* alpha-boron [R3̄m], 2.5 GPa: r2SCAN bulk modulus B 225 GPa [observed: B (alpha-B, rhombohedral, R-3m): bulk modulus = 224 GPa (single crystal, single-crystal XRD under pressure)]
* La4PAsSb2 [P2/m], +1% uniaxial strain along [001]: HISS+SOC volume per atom 31.8 A^3/atom
* rhombohedral Hg₂Cd₃S₄Se [R3m], at the lattice parameters of Hg₂Zn₃S₄Se: r2SCAN (remark: without LO-TO splitting) highest-frequency Γ mode without LO–TO splitting 360 cm-1
* tetragonal K₂LiScI₂Br₄ [I4/m], biaxially strained by -0.75% in the (110) plane: HSE06 theoretical lowest direct bandgap 4.111 eV
* orthorhombic InScO₃ [Imma], at the lattice parameters of YScO₃: r2SCAN (remark: without LO-TO splitting) highest-frequency Γ mode without LO–TO splitting 656 cm-1
* monoclinic Cd₃AlGa₂Sb₃Te₃ [Cm]: HSE06 volume per atom 31.9 A^3/atom
* galena (lead sulfide): LC-ωPBE theoretical energy gap 4.66 eV [observed: band gap = 0.4 eV (galena)]
* orthorhombic tellurium dioxide (TeO₂) [Fdd2]: HSE06 theoretical energy gap 4.45 eV [observed: TeO2 (P41212): optical gap = 3.5 eV]
* rhombohedral CdB₂GeO₆ [R3̄]: GAM theoretical energy gap 3.84 eV
* monoclinic Ti₃WAl₄ [C2]: MACE-MPA-0 (machine-learned potential) (remark: without LO-TO splitting) highest-frequency Γ mode without LO–TO splitting 337 cm-1
* monoclinic CsScTe₂ [C2/c]: PBEsol polycrystalline shear wave velocity 1.095 km s⁻¹, Debye temperature Θ_D from the average sound velocity 103.7 K
* rhombohedral InC₃O₆H₃ [R3m]: PBEsol (remark: without LO-TO splitting) highest-frequency Γ mode without LO–TO splitting 2976 cm-1
* monoclinic InAl₇N₅As₃ [Pm]: PBEsol polycrystalline shear wave velocity 3.377 km s⁻¹, Debye temperature Θ_D from the average sound velocity 457.3 K
* Sn2HfGeAs4 [Cm]: r2SCAN conduction-band effective mass 0.63 m_e
* AgIrZn2 [I-4m2]: PBEsol volume per atom 14.3 A^3/atom
* Cs5AuSOSe [P4mm]: LDA (remark: doubtful) hole effective mass (harmonic mean over directions) 1.643 m_e
* MgZn4S3Te2 [Imm2], -2% uniaxial strain along [100]: PBEsol ΔE vs. the undeformed cell 2.263 meV/atom, stress along the uniaxial loading direction (positive for tension) -1.575 GPa
* Ge3SeTe2 [Immm]: PBEsol (remark: without LO-TO splitting) highest-frequency Γ mode without LO–TO splitting 144 cm-1
* orthorhombic Zr₃CN₂ [Immm]: PET-OMat-S (machine-learned potential) lowest Γ-point phonon frequency excluding acoustic modes (imaginary reported as negative) 174.5 cm-1
* cubic aluminum vanadate (AlVO₄) [F4̄3m]: LDA (remark: doubtful) hole effective mass (harmonic mean over directions) 1.714 m_e
* monoclinic MoAu₂ [C2/c]: PBEsol (remark: without LO-TO splitting) highest-frequency Γ mode without LO–TO splitting 188 cm-1
* rhombohedral InB₄As₂P₃ [R3m]: r2SCAN (remark: without LO-TO splitting) highest-frequency Γ mode without LO–TO splitting 752 cm-1
* Sc2BiSbO8 [Cmmm]: PBE0-1/3 theoretical lowest direct bandgap 3.558 eV
* trigonal beryllium sulfide (BeS) [P3̄m1]: LDA theoretical energy gap 3.33 eV [observed: BeS (F-43m): band gap = 5.5 eV]